Calculated properties

triclinic Ag24FeSb7O32 in P1 by HSEsol → density 7.78 g/cm³, energy above competing phases 35 meV/atom
(0 0 1)-oriented triclinic Lu15Bi16ReO48 surface in P1 by DFT (r2SCAN) (remark: may be polar) → surface energy 0.96 J/m²
triclinic Ga8Ta7VF48 in P1 by DFT (r2SCAN) → largest atomic moment 0.77 μB, magnetisation 0.02 T
(0001)-oriented trigonal CsCu3O2 surface in P-3m1 by the study of adsorption in HSE06 (starting from r2SCAN's structures) → adsorption energy of CO by HSE06 -0.08 eV
GaAs (gallium arsenide) by r2SCAN+rVV10 → volume 22.5 Å³ per atom; vs experiment: volume = 22.59 Å³/atom (diffraction)
(1 2 0)-oriented tetragonal Sc3Si surface in P42/n by RPBE → adsorption energy of whole N2 in RPBE -3.18 eV
monoclinic AlMoO3 in P21/m by DFT (r2SCAN) → magnetic moment 0.00 μB per atom
(3 0 1)-oriented monoclinic OsVTe3 surface in P21/m by r2SCAN+rVV10 → surface energy 0.29 J/m²
Y12Si5S28 in P3 by hybrid DFT (HSE06) → theoretical band gap 2.50 eV; vs experiment: Y6Si2.5S14 (alloy, hexagonal, P63): band gap = 2.4 eV
monoclinic Mn2Sb3O6Cl in P2/c by r2SCAN+U+rVV10 → volume 16.6 Å³ per atom; vs experiment: volume = 16.91 Å³/atom (293 K, diffraction)
monoclinic InNb3O9 in P21, neutral Nb vacancy (V_Nb), under niobium-rich conditions by DFT (r2SCAN) → formation energy 13.40 eV
MnCo5Ga6 in Immm, (011) surface by DFT (r2SCAN) → work function 3.89 eV
InGa7Sb8 in F-43m by a search for surface states (r2SCAN+rVV10) → theoretical reach of empty surface states into the gap 0.00 eV, theoretical reach of filled surface states into the gap 0.00 eV, theoretical part of the gap that surface states fill 0.00 eV
orthorhombic Ag2GeO3 (silver metagermanate) in P212121 by DD-r2SCANH with spin-orbit coupling → excess of the least direct gap over the band gap by DD-r2SCANH 0.02 eV
tetragonal Cs2CrCl4 (cesium tetrachlorochromate(II)) in I4/mmm by DFT (r2SCAN) → elongation of the equilibrium shape 1, flatness of the equilibrium shape 2.3, share of the equilibrium shape on its main form of face 45 %, mean surface energy of the equilibrium shape 0.13 J/m², formation energy of a 5 nm particle -1.917 eV per atom, share of the equilibrium shape on {001} 45.1 %
(1 1 2)-oriented tetragonal YPt2Al2 surface in I4/mmm by RPA, on RPBE's structures → adsorption energy of CO in the RPA -0.56 eV